Calculated properties

Compound, Symmetry, Case, Theory, Calculated band gap [eV], experiment
Bi4GeTe7, "P-3m1, No. 164", -, PBE0, 1.7, "band gap = 0.21 eV (powder, temperature dependence of resistivity in the intrinsic region)"
triclinic TlSbS2, -, geometry from r2SCAN plus rVV10 nonlocal correlation, HSE06, 1.9, "band gap = 1.56 eV (300 K, indirect, reflectivity)"
zinc-blende InSb, F-43m, -, PBE, 0.0, "band gap = 0.18 eV (cubic, 300 K)"
BaMn2P2, I4/mmm, -, HSE06, 1.1, -